Calculated properties

* YPt$_2$Cu [I4/mmm]: DFT (LDA) average volume per atom 16.1 Å³/atom
* Zr$_4$CdGa [I422]: MACE-MPA-0 (machine-learned potential) average volume per atom 21.8 Å³/atom
* Re$_2$MoS$_5$Te [Cm]: HSE06+D3(BJ) average volume per atom 17.7 Å³/atom
* Na$_2$S$_2$O$_5$ [P2$_1$/m]: DFT (r2SCAN) average volume per atom 13.8 Å³/atom [experimental value: Na2S2O5 (P21/c): volume = 14.71 Å³/atom (153 K, diffraction)]
* FeAu3 [I4/mmm]: DFT (r2SCAN) average volume per atom 16.5 Å³/atom
* NBrCl [P-1], +1.6% biaxial strain parallel to (100): rVV10 average volume per atom 27.0 Å³/atom
* pyrite-type GeN$_2$ [Pa-3]: PET-OMAD-S (machine-learned potential) average volume per atom 8.6 Å³/atom
* TaCu$_3$ [P6$_3$/mmc]: PET-OMat-S (machine-learned potential) average volume per atom 13.5 Å³/atom